DFT results

According to RPBE+D3, PbSnPBi (space group R3m) has an atomic volume of 38.8 Å³/atom. According to GGA-PBEsol, Se (space group No. 152) has an atomic volume of 24.0 Å³/atom. In experiments on it, the volume is 26.10 Å³/atom (diffraction).